DFT results

Calculations on Nb3Ta2Ti [P4/mmm, No. 123] (uniaxial strain ε = -1.5% along [110]) with DFT (PBEsol) yield a N(E) within ~0.2 eV of EF of 1.619 states/eV per atom, a strain energy Es of 1.128 meV per atom and a tension-positive uniaxial stress of -1.593 GPa.
Calculations on Ga3AlAs2Sb2 [R3m] (-1% uniaxial strain along [1-100]) with Hartree-Fock yield a strain energy Es of 1.246 meV per atom and a tension-positive uniaxial stress of -1.394 GPa.
With HSE06 hybrid DFT, we obtain for NiCo3 [Pm-3m, No. 221] (under 6 GPa pressure) a calculated Eg of 0.0 eV.
Calculations on Ti2RuZn [P4/mmm] (-1% uniaxial strain along [001]) with DFT (PBEsol) yield a N(E) within ~0.2 eV of EF of 0.435 states/eV per atom, an average Fermi velocity of 3.365 10⁵ m/s, a strain energy Es of 0.526 meV per atom and a tension-positive uniaxial stress of -1.244 GPa.
Calculations on Hf2PdPt3 [P4mm] with DFT-LDA yield a calculated Eg of 0.0 eV.
With r2SCAN+D3(BJ)-ATM, we obtain for BaCaGeS4 [P21/m] an effective mass of electrons of 0.80 m_0.
With DFT-LDA, we obtain for Al2Ti6O [Fm-3m, No. 225] a formation enthalpy of -1.0 eV per atom.
Calculations on LaYSbTe [R3m] with HSE06 hybrid DFT yield a formation enthalpy of -1.6 eV per atom.
With OFR2, we obtain for full-Heusler SnNi2Ti a mean atomic volume of 14 Å^3/atom. Experimentally, SnNi2Ti (Fm-3m) has a volume of 14.11 Å³/atom (diffraction).
Calculations on Sr2Pd2Mn2SiGe3 [C2] with DFT (PBEsol) yield a mean atomic volume of 19 Å^3/atom.
Calculations on Al2Tl2SSe3 [P3m1] with PET-OMat-S (machine-learned potential) yield a lowest optical-branch frequency at the BZ center (negative for an imaginary mode) of 29.09 cm⁻¹.
With HSE06+D3(BJ), we obtain for Nb3S2 [I4/mmm, No. 139] a bulk modulus K of 164 GPa.
Calculations on TaW2 [Cmcm, No. 63] with MACE-MPA-0 (machine-learned potential) (remark: without LO-TO splitting) yield a top zone-centre optical mode of 194 cm⁻¹.
With DFT (PBEsol), we obtain for Y3LaSe8 [Cm, No. 8] a ⟨ε∞⟩ of 8.906 and a polarization-averaged long-wavelength refractive index of 2.984.
With DFT-LDA, we obtain for GaCo2Ti [Fm-3m, No. 225] a N(E) within ~0.2 eV of EF of 0.784 states/eV per atom, an average Fermi velocity of 2.330 10⁵ m/s, a spin polarization near the Fermi level of 23.48 % and a max. atomic spin moment ms of 0.354 μ_B.
Calculations on ScPt2Cu [I4/mmm] with HSE06 hybrid DFT (remark: without LO-TO splitting) yield a top zone-centre optical mode of 248 cm⁻¹.
With SevenNet-l3i5 (machine-learned potential), we obtain for AgYMg2 [F-43m, No. 216] a formation enthalpy of -0.2 eV per atom.
With HSE06+D3, we obtain for Y2H2Te3Se [Pm, No. 6] a calculated Eg of 1.4 eV.
With r2SCAN meta-GGA, we obtain for yttrium disilicide [P6/mmm, No. 191] a lattice constant a of 4.073 angstrom, a lattice parameter c of 3.994 angstrom, a crystallographic density Dx of 4.199 g/cc and a mean NN distance of 2.596 angstrom. Measurements on it find a = 3.85, c = 4.14 Å (diffraction) and a density of 4.265 g/cm³ (hexagonal, X-ray).
Calculations on Ni2As [Fm-3m, No. 225] with HSE06 hybrid DFT (remark: without LO-TO splitting) yield a top zone-centre optical mode of 263 cm⁻¹.
With DFT (PBEsol), we obtain for Cd3BeSe4 [P-43m, No. 215] a mean atomic volume of 25 Å^3/atom.
With PBEsol+SOC, we obtain for GaLa3C [Pm-3m, No. 221] (in the Gd3GaC lattice) a N(E) within ~0.2 eV of EF of 0.732 states/eV per atom.
With optB88-vdW, we obtain for Ga3Al2AsSb4 [Imm2] (remark: doubtful: it includes the strain energy of another functional's geometry) a formation enthalpy of -0.2 eV per atom.
Calculations on AlNi2Mg [P4/mmm, No. 123] with MACE-MPA-0 (machine-learned potential) yield a formation enthalpy of -0.4 eV per atom.
With MS-B86bl, we obtain for AgSb3O6 [P2/m] a mean atomic volume of 16 Å^3/atom.
With HSE06 hybrid DFT, we obtain for In3Rh2La [P6/mmm, No. 191] a calculated Eg of 0.0 eV.
With DFT (PBEsol), we obtain for Al3BN2P2 [P-4m2, No. 115] (under 12 GPa pressure) (remark: without LO-TO splitting) a top zone-centre optical mode of 763 cm⁻¹.
Calculations on Zn4MgSSe4 [R3m, No. 160] (under 3 GPa pressure) with r2SCAN meta-GGA yield a static k value of 8.
With r2SCAN+D3(BJ), we obtain for SrZn2 [Cmmm] (remark: doubtful: the cell's symmetry or starting geometry may have kept it from a lower structure) a N(E) within ~0.4 eV of EF of 0.663 states/eV per atom.
Calculations on Rb2AsPSe6 [Imm2, No. 44] with PBEsol+D3(BJ) (remark: doubtful: it relaxed to a cell whose proportions differ from the given one's by over 8%) yield a formation enthalpy of -0.4 eV per atom.
With r2SCAN meta-GGA, we obtain for ordered Ba0.5Sr0.5Li2 [Immm, No. 71] a crystallographic density Dx of 1.907 g/cc, a mean NN distance of 3.286 angstrom, a lattice constant a of 5.299 angstrom, a cell length b of 9.066 angstrom, a lattice parameter c of 9.160 angstrom and an average nearest-neighbor distance at the 3-coordinate Li site of 3.059 angstrom.
With r2SCAN-L, we obtain for BaCaAg2P2 [P-3m1] a mean atomic volume of 23 Å^3/atom.